Crystal & Symmetry & System & Functional & Atomic volume [Å³/atom] & experiment \\
\hline
MnRh & Pm-3m & - & DFT (PBEsol) & 13 & volume 14.20 Å³/atom (diffraction) \\
NaLiMn4S8 & F-43m & at 15 GPa & DFT (PBEsol) & 15 & - \\
WMoO6 & P4/n & - & PET-MAD-S 1.6 (machine-learned potential) & 14 & - \\
TiGe & P63/mmc & - & DFT (LDA) & 20 & - \\
Te2SO9 & Cmmm & at 16 GPa & DFT (r2SCAN) & 12 & - \\
SrCaCd4Bi4 & P2/m & +3% isotropic strain within the (001) plane & DFT (PBEsol) & 32 & - \\
Au2CuInSn4 & P2/m & +1.5% strain applied along the [100] axis & MACE-MPA-0 (machine-learned potential) & 24 & - \\
Bi2Se3 & Pnma & -1.5% isotropic strain within the (010) plane & PET-OMat-S+D3(BJ) (machine-learned potential) & 27 & unstrained Bi2Se3 (Pnma): volume 28.11 Å³/atom (diffraction) \\
KMnAs & P4/nmm & - & DFT (PBEsol) & 23 & - \\
HfGeO4 & P4/mmm & - & DFT (r2SCAN) & 10 & HfGeO4 (I41/a): volume 10.34 Å³/atom (diffraction) \\
zinc blende CdS & - & - & SevenNet-0+D3(BJ) (machine-learned potential) & 25 & volume 24.81 Å³/atom (diffraction) \\
Tl2Ga2SeTe3 & Fmm2 & - & MACE-MPA-0 (machine-learned potential) & 32 & - \\
Ru & Fm-3m & - & DFT (PBEsol) & 13 & Ru (P63/mmc): volume 13.55 Å³/atom (diffraction) \\
Sc3Al5N8 & Cm & - & DFT (PBEsol) & 12 & - \\
Mg4Se3S & P-43m & - & PET-OMat-S+D3(BJ) (machine-learned potential) & 25 & - \\
Y2ScAlO6 & P4/mmm & - & DFT (PBE) & 12 & - \\
PtNi3SiGe3 & Pm & +1.6% isotropic strain within the (001) plane & DFT (PBEsol) & 14 & - \\
NbTaAl10 & R-3 & - & PET-OMAD-S (machine-learned potential) & 16 & - \\
Sr2NiVO6 & P4/mmm & - & PET-OMat-S (machine-learned potential) & 12 & - \\
Fe & I4/mmm & -1.6% strain applied along the [100] axis & DFT (LDA) & 10 & unstrained Fe (Im-3m): volume 11.70 Å³/atom (8 K, diffraction) \\
Ta3Nb4VN8 & Cm & - & SevenNet-l3i5 (machine-learned potential) & 11 & - \\
Ruddlesden-Popper Sr2TiO4 & I4/mmm & - & PET-OMAD-S (machine-learned potential) & 13 & volume 13.58 Å³/atom (diffraction) \\
Ga4SbAs3 & P-43m & - & DFT (PBEsol) & 24 & - \\
Fe2Pt3Ni3 & Cmmm & -3% strain applied along the [010] axis & DFT (PBE) & 13 & - \\